First-principles data

Task: estimate the PET-OMat-S (machine-learned potential) result for GaTaC2 (space group P63mc).
Answer: atomic volume 14 Å3/atom

Task: estimate the GGA-PBE result for TaW (space group Cmmm) (-1.2% biaxial strain in the (100) plane).
Answer: atomic volume 17 Å3/atom

Q: What does DFT-LDA give for ordered Sn₀.₂₅Ge₀.₇₅Se₀.₇₅Te₀.₂₅ (space group Pm)?
A: The atomic volume is 24 Å3/atom.

Q: What does PET-MAD-S 1.6 (machine-learned potential) give for ordered CdS₀.₁₂₅Se₀.₃₇₅Te₀.₅ (space group C2/m)?
A: The atomic volume is 25 Å3/atom.

Task: estimate the SevenNet-0 (machine-learned potential) result for Zr₄Co₇Ge₆ (space group Im3̄m) (+2.4% biaxial strain in the (111) plane).
Answer: atomic volume 15 Å3/atom

Q: What does GGA-PBEsol give for beta-tin nitride (space group P6₃/m)?
A: The atomic volume is 16 Å3/atom.

Task: estimate the AM05 result for YSc₂N₃ (space group I4/mmm) (-0.75% biaxial strain in the (110) plane).
Answer: atomic volume 12 Å3/atom

Q: What does DFT-LDA give for monoclinic Cr₃Se₄ (space group C2/m) (-2% uniaxial strain along [010])?
A: The atomic volume is 18 Å3/atom.

Task: estimate the DFT-LDA result for ZnSnO2 (space group P4mm).
Answer: atomic volume 16 Å3/atom

Q: What does GGA-PBE give for Dy₄Ni₂InGe₄ (space group C2/m)?
A: The atomic volume is 20 Å3/atom.
When it is measured, the volume is 19.69 Å³/atom (293 K, diffraction).

Q: What does GGA-PBEsol give for ordered In₀.₇₅Ga₀.₂₅As (space group R3m)?
A: The atomic volume is 27 Å3/atom.

Task: estimate the rev-vdW-DF2 result for SnSSe (space group R3m).
Answer: atomic volume 26 Å3/atom

Task: estimate the optB88-vdW result for PtIn2 (space group Fm-3m).
Answer: atomic volume 23 Å3/atom
In the lab, it shows a volume of 21.37 Å³/atom (diffraction).

Q: What does PBE+D3(BJ) give for WAsI (space group P6̄m2) (at 1 GPa)?
A: The atomic volume is 20 Å3/atom.

Task: estimate the SevenNet-0+D3(BJ) (machine-learned potential) result for zirconium germanate (space group I4̄m2) (at 6 GPa).
Answer: atomic volume 12 Å3/atom
In the lab, ZrGeO4 (I41/a) at ambient pressure shows a volume of 10.41 Å³/atom (diffraction).

Task: estimate the PET-OMat-S (machine-learned potential) result for WPt (space group P4/mmm).
Answer: atomic volume 16 Å3/atom